compound; symmetry; system; method; remark; result; measured
tetragonal Fe4Ca4P4CN3; I4mm; -; DFT (PBEsol); -; calculated Eg 0.0 eV; -
hexagonal InAl5Zr12N6; P-62m; -; r2SCAN meta-GGA; -; volume 17 Å³ per atom; -
orthorhombic In2Ga6As2Bi5Sb; Fmm2; -; DFT (PBEsol); -; formation enthalpy 0.0 eV per atom; -
rhombohedral LaNa2KCl6; R3; Pb_Na center (site 1 of 2), on 1 of 6 sublattice sites; PBE0; -; "calculated largest Eg near the Fermi energy 3.356 eV; calculated HOMO-LUMO gap 2.499 eV; total magnetic moment per cell 1 μ_B; largest atomic spin magnetic moment 0.316 μ_B"; -
monoclinic NiMnNa2O4; P2/m; neutral Va_Mn center, 32-atom simulation cell; r2SCAN meta-GGA; -; "average outward breathing displacement of the defect's nearest neighbours 0.246 Å; largest displacement of a host atom 0.373 Å"; -
rhombohedral CuAgBa2; R3m; neutral Va_Ba center (site 1 of 2), 28-atom simulation cell; HSE12; -; electronic DOS in a window of about ±0.4 eV centered on the Fermi energy 0.589 states/eV per atom; -
Hf3Si2; P4/mbm; Ni substituting for Si, 1 in 12; rMS-RPBEl; -; electronic DOS in a window of about ±0.4 eV centered on the Fermi energy 0.713 states/eV per atom; -
cubic Cu2PdPt(110) surface; Fm-3m; 10.5 Å slab; HISS+SOC; -; workfunction 5.3 eV; -
hexagonal Ir3V(0001) surface; P63/mmc; 8.6 Å slab; vdW-DF-cx; -; electronic DOS in a window of about ±0.2 eV centered on the Fermi energy 0.850 states/eV per atom; -
trigonal Cu2RuBa3O9; P-3m1; neutral Va_Cu center, 30-site supercell, all Δμ = 0 relative to the elemental phases; r2SCAN meta-GGA; doubtful: the cells may be in different spin or electronic states, so their differences needn't come from the stated change; E_form 3.1 eV; -
tetragonal Ga2Rh3V; P4/mmm; -; mBEEF; -; electronic DOS in a window of about ±0.4 eV centered on the Fermi energy 0.536 states/eV per atom; -
orthorhombic SnAu4Ag4; Imm2; -; HSE06 hybrid DFT; -; volume 18 Å³ per atom; -
Mg4BiSbP2O12; Amm2; -; HSE06 hybrid DFT; -; ΔE_mix vs. Cmcm Mg2BiPO6 and Cmcm Mg2SbPO6 -1.746 meV/atom; -
orthorhombic ordered W1.5Mo1.5Al; Pmm2; -; r2SCAN meta-GGA; -; "lattice parameter along the a axis 4.924 Å; length of lattice vector b 4.991 Å; cell parameter along the c axis 4.960 Å; ρ 12.17 g cm⁻³; nearest-neighbor distance averaged over all atoms 2.547 Å; mean separation ⟨d⟩ between molybdenum and its 14 closest neighbors 2.883 Å"; -
α-Zr2N2S; -; -; r2SCAN meta-GGA; -; "lattice parameter along the a axis 3.619 Å; cell parameter along the c axis 6.438 Å"; a = 3.605, c = 6.421 Å (powder, diffraction)
tetragonal Ni4IrLa2Sb3; P-4m2; Sn_Sb center (4-fold site), 16.7% Sn-doped; DFT-LDA; -; electronic DOS in a window of about ±0.4 eV centered on the Fermi energy 0.917 states/eV per atom; -
orthorhombic RuFe5Ti3Si3; Imm2; -; r²SCAN+rVV10; -; calculated Eg 0.7 eV; -
rhombohedral Al4Pd2Fe; R-3m; -; TM; -; electronic DOS in a window of about ±0.4 eV centered on the Fermi energy 0.453 states/eV per atom; -
NbFe2Pd9; P4/mmm; neutral Pd vacancy (site 1 of 4), 48-atom cell, from the pure elements; r2SCAN meta-GGA; "not the ground state; doubtful: it includes the strain energy of another functional's geometry"; E_form 1.6 eV; -
tetragonal Al4NiCoRu2(100) surface; I4/mmm; 4.2 Å slab; DFT (PBEsol); -; surface energy σ 2.4 J/m²; -
trigonal Al3Ga2InP6; P3m1; neutral Va_P center (next to 3 Al and 1 Ga), 48-atom simulation cell; r2SCAN meta-GGA; -; "average outward breathing displacement of the defect's nearest neighbours -0.103 Å; largest displacement of a host atom 0.398 Å"; -
trigonal ScTeI; P3m1; -; rVV10; -; volume 34 Å³ per atom; -
orthorhombic Hg2Cd5S6Se; Imm2; neutral Va_Cd center (site 3 of 5), 28-site supercell, all Δμ = 0 relative to the elemental phases; HSE06 hybrid DFT; doubtful: it includes the strain energy of another functional's geometry; E_form 5.0 eV; -
tetragonal Ga4Rh5Fe(110) surface; P4/mmm; 4.2 Å slab; AM05; -; "electronic DOS in a window of about ±0.2 eV centered on the Fermi energy 0.699 states/eV per atom; largest atomic spin magnetic moment 3.259 μ_B"; -